{"formula": "Ti2NbCN2", "sg": "No. 186", "xc": "r2SCAN", "volume per atom [Å3/atom]": 10.1}
{"formula": "Fe4B6O13", "sg": "No. 121", "xc": "HSE06", "volume per atom [Å3/atom]": 9.2}
{"formula": "Y2Ti3O9", "sg": "Pnma", "xc": "r2SCAN", "volume per atom [Å3/atom]": 11.7}
{"formula": "Mg3BiN", "sg": "No. 194", "xc": "r2SCAN", "volume per atom [Å3/atom]": 17.4}
{"formula": "MoO3", "sg": "C2", "expt.": "MoO3 (Pnma): volume = 12.69 Å³/atom (diffraction)", "xc": "rev-vdW-DF2", "volume per atom [Å3/atom]": 13.7}
{"formula": "RbMnZrF7", "sg": "No. 12", "expt.": "RbMnZrF7 (P21/m): volume = 15.07 Å³/atom (293 K, diffraction)", "xc": "r²SCAN+U+rVV10", "volume per atom [Å3/atom]": 14.8}
{"formula": "PdPtP4", "sg": "No. 14", "xc": "r²SCAN+rVV10", "volume per atom [Å3/atom]": 15.6}
{"formula": "LiAgSe", "sg": "No. 129", "xc": "r²SCAN+D4", "volume per atom [Å3/atom]": 19.3}